Calculated properties

Within revPBE, orthoferrite TbFeO3 (remark: 4f levels left out) is found to have a theoretical lowest direct bandgap of 0.71 eV. caesium arsenide (P6_3cm, #185) (after r2SCAN+rVV10 structural relaxation) was studied in DD-r2SCANH with spin-orbit coupling, where its theoretical lowest direct bandgap equals 1.01 eV. alpha-manganese molybdate was studied in B3LYP, where its theoretical lowest direct bandgap equals 3.94 eV. Within DD-RSH-CAM with spin-orbit coupling, cubic cesium calcium chloride (after r2SCAN+rVV10 structural relaxation) is found to have a theoretical lowest direct bandgap of 9.11 eV. Within an optimally tuned hybrid with spin-orbit coupling, γ-cuprous bromide (geometry optimized with r2SCAN) is found to have a theoretical lowest direct bandgap of 2.93 eV. Experimentally, it has a band gap of 2.94 eV (298 K). Within evGW0, mercury indium sulfide (Fd-3m, #227) (geometry optimized with r2SCAN) is found to have a theoretical lowest direct bandgap of 1.83 eV. In experiments on it, the smallest direct gap is 1.75 eV (optical reflection). ZrGeTe4 (Cmc2_1, #36) (after r2SCAN+rVV10 structural relaxation) was studied in G₀W₀@r2SCAN, plus r2SCAN's shift by spin-orbit coupling, where its theoretical lowest direct bandgap equals 0.79 eV. Within r2SCANh, Ba3Dy2P4S16 (Pbcn) (on the r2SCAN structure) (remark: 4f levels left out) is found to have a theoretical lowest direct bandgap of 3.38 eV.